First-principles data

| compound | space group | system | theory | remark | result | lab value |
|---|---|---|---|---|---|---|
| In₅S₈ | I4̄m2, tetragonal | - | GGA-PBEsol | - | lattice constant a 7.534 Å; unit-cell parameter c 10.69 Å | - |
| Ta | Fd3̄m, cubic | - | r2SCAN+SOC | - | N(E) within ~0.4 eV of EF 1.087 states/eV per atom | - |
| AuIn₂NiPd(112̄0) surface | P3m1, trigonal | thickness t = 8.8 Å | MACE-MPA-0 (machine-learned potential) | - | γ_surf 0.8 J m-2 | - |
| MnNi₅Zn₆ | Immm, orthorhombic | - | HSE | doubtful: it includes the strain energy of another functional's geometry | formation energy -0.2 eV per atom | - |
| Ca₂Ge₂NiRh | P4̄m2, tetragonal | Pt on the Rh site, 1 of 4 replaced | HSE03 | - | N(E) within ~0.4 eV of EF 0.646 states/eV per atom | - |
| PdTiZn₂ | F4̄3m, cubic | Cu on the Pd site, 1 of 8 replaced | r²SCAN | - | N(E) within ~0.4 eV of EF 0.410 states/eV per atom | - |
| L12 MnNi₃ | Pm3̄m, cubic | - | AM05 | - | N(E) within ~0.4 eV of EF 1.169 states/eV per atom; electron spin polarization in an energy window around EF 18.28 %; maximum atom-resolved spin moment 3.023 μ_B | ordered moment = 3.5 μB (for Mn, roughly) |
| GeRuTa(112̄0) surface | P6̄m2, hexagonal | thickness t = 8.5 Å | r²SCAN | - | electron work function 4.5 eV | - |